First-principles data

Q: What does HSE06 hybrid DFT give for Si₂CGe (#12) (remark: doubtful: a label or description may not fit the structure that was computed)?
A: The theoretical band gap is 0.00 eV.

Task: estimate the PET-OMAD-S+D3(BJ) (machine-learned potential) result for ZrMo₂Se₈ (#164) (remark: doubtful: it relaxed to a cell whose proportions differ from the given one's by over 8%).
Answer: c11 51.97 GPa, c12 65.84 GPa, c13 24.49 GPa, c33 26.86 GPa and c44 9.81 GPa

Q: What does HSE06 hybrid DFT give for BaPdP (P63/mmc) (remark: doubtful: it includes the strain energy of another functional's geometry)?
A: The ΔHf is -1.07 eV/atom.

Task: estimate the r2SCAN meta-GGA result for Sr₂Mg₂ZnAu₃In₄ (#8).
Answer: ρ_calc 7.671 g cm⁻³, mean nearest-neighbour (NN) spacing 2.885 Å, lattice constant a 17.23 Å, unit-cell parameter b 4.690 Å, c-axis lattice parameter 8.130 Å and lattice parameter β (conventional cell) 118.0 degrees

Task: estimate the HSE06 hybrid DFT result for PdCo₂PtGe₂ (#38) (external pressure of 1.5 GPa).
Answer: magnetic moment per atom 0.00 μB/atom

Q: What does DFT (PBEsol) give for CaWMnP₂ (#119) (uniaxial ε_[100] = +2%, ε⊥ = 0)?
A: The D(E) averaged from about 0.2 eV below to about 0.2 eV above EF is 0.647 states/eV per atom, the spin polarization ratio near the Fermi energy is -3.22 %, the maximum site-projected spin moment is 2.358 μB, the E(ε) − E(0) is 3.342 meV atom⁻¹ and the σ (uniaxial, tension positive) is 3.512 GPa.

Q: What does r2SCAN meta-GGA give for Si2Te5 (C2/m)?
A: The ρ_calc is 4.971 g cm⁻³, the mean nearest-neighbour (NN) spacing is 2.639 Å, the lattice constant a is 13.24 Å, the unit-cell parameter b is 4.762 Å, the c-axis lattice parameter is 8.898 Å and the lattice parameter β (conventional cell) is 124.2 degrees.

Task: estimate the DFT (PBEsol) result for BaEu₄Y₄ (#139).
Answer: D(E) averaged from about 0.2 eV below to about 0.2 eV above EF 1.647 states/eV per atom, spin polarization ratio near the Fermi energy 14.51 %, G_VRH 14.34 GPa, VRH-averaged elastic modulus E 36.04 GPa, c11 49.11 GPa and c12 3.47 GPa

Q: What does r2SCAN meta-GGA give for InNi₄Ga₃ (#166)?
A: The ΔHf is -0.29 eV/atom.

Task: estimate the HSE06 hybrid DFT result for TiRhCoIn (#119).
Answer: magnetic moment per atom 0.00 μB/atom

Q: What does PBEsol+SOC give for Mn3Ga (P63/mmc) (remark: not the ground state)?
A: The D(E) averaged from about 0.2 eV below to about 0.2 eV above EF is 1.510 states/eV per atom, the maximum site-projected spin moment is 1.040 μB and the max. abs. orbital moment on a single atom is 0.001 μB.
When Mn3Ga (I4/mmm) is measured, the ordered moment is 3 μB (powder, for Mn, neutron diffraction).

Task: estimate the DFT (PBEsol) result for GaNbF₈ (#65).
Answer: ρ_calc 3.997 g cm⁻³, mean nearest-neighbour (NN) spacing 1.850 Å, lattice constant a 5.704 Å, unit-cell parameter b 8.100 Å, c-axis lattice parameter 5.658 Å and Ga-site bond length averaged over the 6 nearest neighbours 1.970 Å

Task: estimate the r2SCAN+D3(BJ) result for COTe (R3m) (-1% uniaxial strain along [11-20]).
Answer: cell volume per atom 27.3 Å³/atom

Task: estimate the MACE-MPA-0 (machine-learned potential) result for LiSr₄TaNb₂O₁₂ (#139).
Answer: ΔHf -2.96 eV/atom

Task: estimate the DFT (PBEsol) result for PdTi (Pm-3m) (at 16 GPa).
Answer: cell volume per atom 14.2 Å³/atom
Measurements on PdTi (Pm-3m) at ambient pressure find a volume of 16.08 Å³/atom (diffraction).

Task: estimate the r2SCAN meta-GGA result for Ba3Cu6SiGe2 (C2/m) (+0.75% biaxial strain in the (001) plane).
Answer: theoretical band gap 0.00 eV